* trigonal SnHfWS6 (P3m1): r2SCAN+rVV10 ρ_calc 5.906 g/cm3, ⟨d_NN⟩ 2.505 Å, cell parameter a 3.520 Å, cell length c 17.65 Å, ⟨d⟩ from the W site to its 6 NNs 2.467 Å
* orthorhombic Zr3SnN (Cmcm), on the lattice of Ti3SnN: DFT-r2SCAN Debye temperature from elastic constants 462.0 K
* tetragonal Pt3AuGa4 (P4/mmm): BEEF-vdW V/N 16.2 Å3/atom
* orthorhombic C2H2N2O (Pnma): rVV10 hole effective mass m_h* harmonically averaged over directions 3.823 mₑ
* Ta6Sn2As (P-62m): DFT-PBEsol (remark: without LO-TO splitting) highest phonon wavenumber at q = 0 (without LO–TO splitting) 297 1/cm
* trigonal Na2IrF6 (P-31m), -0.5% biaxial strain in the (0001) plane: DFT-PBEsol magnetic moment per atom 0.11 Bohr magnetons per atom
* WFeRu6 (P4/mmm): DFT-PBEsol (remark: not the ground state) incompressibility 313 GPa
* Ca8Co (Fm-3m), -0.75% uniaxial strain along [110]: DFT-r2SCAN (remark: doubtful) density of states within about 0.2 eV of the Fermi energy 0.752 states/eV per atom
* orthorhombic PbZrO3 (Amm2): DFT-r2SCAN V/N 14.7 Å3/atom; vs expt.: volume 14.36 Å³/atom (diffraction)
* tetragonal Mn2Ir4InAl (P4/mmm): DFT-HSE06 density of states within about 0.2 eV of the Fermi energy 0.297 states/eV per atom, DOS spin polarization near E_F 53.38 %, highest spin moment of any atom 4.258 μB
* rhombohedral Fe2Cr3Se8 (R3m): optB88-vdW density of states within about 0.4 eV of the Fermi energy 0.648 states/eV per atom, DOS spin polarization near E_F 4.29 %, highest spin moment of any atom 3.183 μB
* monoclinic CoCu11 (C2/m), +1.5% biaxial strain in the (010) plane: DFT-PBEsol magnetic moment per atom 0.10 Bohr magnetons per atom
* tetragonal Y2AsSb (P4/mmm): DFT-r2SCAN density of states within about 0.2 eV of the Fermi energy 0.081 states/eV per atom
* tetragonal La3Ga (P4/mmm): DFT-r2SCAN V/N 32.0 Å3/atom
* Rh3GaC (Pm-3m): HSEsol+SOC calculated band gap E_g 0.00 eV
* tetragonal Ba2Cd2As2O (I4/mmm): MACE-MPA-0 (machine-learned potential) C44 16.77 GPa, Poisson's ratio ν_H in the Hill approximation 0.305, longitudinal acoustic velocity (polycrystalline average) 3.487 km s⁻¹, v_t (polycrystal) 1.848 km s⁻¹, Debye temperature from elastic constants 206.8 K
* orthorhombic Cs2UO4 (Cmmm): DFT-HSE06 calculated band gap E_g 3.92 eV
* trigonal MoNbSe2Te2 (P3m1): PET-MAD-S 1.6 (machine-learned potential) (remark: doubtful: it includes the strain energy of another functional's geometry) formation energy per atom -0.50 eV atom⁻¹
* monoclinic Si5Se7 (C2/m): DFT-PBEsol calculated band gap E_g 0.00 eV
* orthorhombic Mn2IrCo2PdAl2 (Pmmm): DFT-r2SCAN magnetic moment per atom 1.13 Bohr magnetons per atom
* orthorhombic GeSi5 (C222), -1.5% biaxial strain in the (001) plane: Tersoff (force field) E(ε) − E(0) 4.206 meV per atom, mean biaxial stress (tension positive) -2.218 GPa
* orthorhombic K2SiAs2 (Ibam): DFT-r2SCAN V/N 29.7 Å3/atom
* orthorhombic PdNi2AgIn2 (Cmmm): PET-OMat-S (machine-learned potential) formation energy per atom -0.07 eV atom⁻¹
* MnNi2Al (Cmmm), on the lattice of MnPt2Al: EV93 magnetic moment per atom 1.14 Bohr magnetons per atom